DFT results

Formula  Symmetry  Case  Theory  Remark  Result  lab value
Mg2Si2P3Sb  C2, No. 5  -  GW (G0W0@LDA)  -  computed min. direct gap 1.535 eV  -
PSeCl  P3m1, No. 156  -  HSE03  -  computed min. direct gap 1.520 eV  -
Sc2Se3 (scandium sesquiselenide)  Pnma, No. 62  under biaxial strain of +1.5% in the (001) plane  vdW-DF3-opt1  doubtful: the gap is so narrow that the bands may be crossed or inverted  computed min. direct gap 0.099 eV  unstrained Sc2Se3 (Fddd): band gap 2.13 eV
SbInF6  R-3  on the lattice of SbRhF6  evGW0@PBEsol  -  computed min. direct gap 5.976 eV  -
orthorhombic lanthanum orthotantalate  -  under biaxial strain of -1.5% in the (100) plane  DD-RSH-CAM  -  computed min. direct gap 6.124 eV  -
WAlO4  C2/m, No. 12  (010) biaxial strain, ε∥ = +1%, ε⊥ = 0  hybrid DFT (HSE06)  -  computed min. direct gap 2.366 eV; energy relative to the unstrained structure 3.734 meV/atom; average of the two in-plane principal stresses (tension taken as positive) 5.939 GPa  -
Ga3NP2  P63mc  -  r2SCANh  -  computed min. direct gap 0.198 eV  -
Y2LuAlO6  R-3, No. 148  cell parameters taken from La2LuAlO6  DD-r2SCANH  -  computed min. direct gap 6.900 eV  -
Ag2Ga2STe3  C2, No. 5  at 4.5 GPa  mTASK  -  computed min. direct gap 1.774 eV  -
LaZnPO  P4/nmm, No. 129  -  r2SCAN0  -  computed min. direct gap 2.373 eV  band gap 1.5 eV (approximate)
CsBrF6 (cesium hexafluorobromate(V))  R-3m, No. 166  -  hybrid DFT (HSE06)  -  computed min. direct gap 5.352 eV  -
AlB2N3  Cmc2_1, No. 36  -  hybrid DFT (HSE06)  -  computed min. direct gap 6.083 eV  -
CdGeN2 (cadmium germanium nitride)  I-42d, No. 122  under biaxial strain of +0.8% in the (001) plane  GLLB-SC  -  computed min. direct gap 1.649 eV  -
InAl3PAs3  Pmm2, No. 25  at 2 GPa  hybrid DFT (HSE06)  -  computed min. direct gap 2.016 eV  -
BaCdBiH  P3m1, No. 156  -  r2SCAN-L  -  computed min. direct gap 0.558 eV  -
3R-gallium monoselenide  -  [1-100] axis strained uniaxially by +1%  DD-r2SCANH  -  computed min. direct gap 2.120 eV  unstrained GaSe (R3m): band gap 2.1 eV (Photoluminescence)
Cd4MgSTe4  R3m, No. 160  -  N12  -  computed min. direct gap 0.525 eV  -
MoSnO4  P2_13, No. 198  -  DFT (LDA)  -  computed min. direct gap 2.997 eV  -
BaAlGaSe4  Ama2, No. 40  [001] axis strained uniaxially by +1.5%  DFT (r2SCAN)  -  computed min. direct gap 2.921 eV  -
K2HfH6  P-62m, No. 189  (0001) biaxial strain, ε∥ = +1.5%, ε⊥ = 0  TM  -  computed min. direct gap 4.249 eV  -
cubic Ba2BiTaO6  -  -  GW (G0W0@HSE06)  -  computed min. direct gap 4.215 eV  Ba2BiTaO6 (R-3): band gap 3.2 eV (film, 40 nm, optical absorption)
Fr2Cs3NaH6  Cm, No. 8  -  hybrid DFT (HSE06)  -  computed min. direct gap 2.944 eV  -
Hf2TaIrO8  Cmm2, No. 35  -  HSEsol  -  computed min. direct gap 2.392 eV  -
trigonal dilithium hexafluorozirconate  -  -  QSGW  -  computed min. direct gap 13.25 eV  -